Simulation summary

| crystal | space group | system | functional | remark | calculated electronic band gap [eV] | experiment |
|---|---|---|---|---|---|---|
| MgPb$_2$S$_2$Se$_2$Sn | P2/m, #10 | - | LC-ωPBE | - | 3.78 | - |
| Cd$_2$CsGaSe$_4$ | I$\bar{4}$2m, #121 | - | HSE06 | - | 1.11 | - |
| AlFrTe$_2$ | P6$_3$/mmc, #194 | - | HSE06 | - | 1.30 | - |
| AlNbO$_4$ | P2/c, #13 | biaxially strained by +1% in the (100) plane | SCAN0 | - | 5.75 | - |
| NaTe | P$\bar{1}$, #2 | - | HSE06 | - | 1.41 | - |
| Mg$_3$STe$_2$ | Cc, #9 | +1.5% equibiaxial strain in (001), other strain components zero | TASK | - | 4.19 | - |
| AlAsInP | P3m1, #156 | uniaxial [1$\bar{1}$00] strain of -4.5% | LDA | - | 0.84 | - |
| HfS$_5$SeSn$_2$ | Cm, #8 | -4.5% [001] uniaxial strain, lateral dimensions fixed | r²SCANh | - | 1.52 | - |
| Ge$_3$HfO$_8$ | Cmmm, #65 | - | HSE06 | - | 3.86 | - |
| orthorhombic SiSe2 | Ibam | at 0.5 GPa | rev-vdW-DF2 | doubtful: two programs disagree under rev-vdW-DF2 | 1.33 | SiSe2 (phase not stated) at ambient pressure: band gap 2.4 eV |
| Hf$_3$S$_5$Se$_3$Ti | P3m1, #156 | - | PBEsol | doubtful: the gap is so narrow that the bands may be crossed or inverted | 0.10 | - |
| BrClSr | F$\bar{4}$3m, #216 | - | LDA | - | 4.29 | - |
| GeP | R3m, #160 | with the lattice vectors of SiP | HSE06+D3(BJ) | doubtful | 0.41 | unstrained GeP (C2/m): band gap 0.9 eV |
| O$_3$S | P2$_1$/c, #14 | - | DD-RSH-CAM | - | 10.92 | - |
| Al$_3$As$_4$Ga | R3m, #160 | - | r²SCAN+D3(BJ) | - | 1.69 | Ga0.25Al0.75As (alloy, F-43m): band gap 2.0 eV (300 K, indirect, Schottky barrier photoresponse) |
| BaO$_4$W | I4$_1$/amd, #141 | - | TASK | - | 5.73 | - |
| BeAg2GeO4 | I-4 | - | r2SCAN | - | 1.05 | - |
| AgAuSe | P2$_1$/m, #11 | - | mBJ | - | 1.58 | - |
| Li4NCl | R-3m | +0.5% biaxial strain in the (0001) plane | PBEsol | - | 1.73 | - |
| CaAuSi | P4/nmm | - | HSE06 | - | 0.00 | - |
| RuCo2Ni2 | R-3m | +1.6% biaxial strain in the (0001) plane, other dimensions held | PBEsol+DMFT | - | 0.00 | - |
| CdO$_2$Zn | P4/mmm, #123 | +3.6% [001] uniaxial strain, lateral dimensions fixed | vdW-DF2 | - | 0.00 | - |
| HfO$_4$Zr | Pc, #7 | - | HSE06 | - | 5.59 | - |
| Al$_4$CuIr | I422, #97 | - | rSCAN | - | 0.00 | - |